* GaNiHf4N2 [P-6m2, #187]: DFT-r2SCAN density 12.25 g/cm³, mean distance to the nearest neighbour 2.373 Å, lattice constant a 3.187 Å, lattice constant c 13.41 Å, mean distance from the Ni site to its 12 nearest neighbours 2.929 Å
* Al4Ga2InSc3As10 [C2, #5]: DFT-HSE06 density 4.143 g/cm³, mean distance to the nearest neighbour 2.512 Å, lattice constant a 5.782 Å, lattice constant b 29.89 Å, lattice constant c 5.781 Å, β of the conventional cell 90.06 °
* Pd3GdB [Pm-3m, #221]: DFT-PBEsol (remark: doubtful) density 10.35 g/cm³, mean distance to the nearest neighbour 2.315 Å, lattice constant a 4.276 Å, mean distance from the Gd site to its 12 nearest neighbours 3.023 Å [experimental value: a = 4.146 Å (diffraction)]
* PtHf2Ge [P2_1/m, #11]: DFT-r2SCAN density 13.72 g/cm³, mean distance to the nearest neighbour 2.666 Å, lattice constant a 5.406 Å, lattice constant b 3.846 Å, lattice constant c 7.713 Å, β of the conventional cell 109.4 °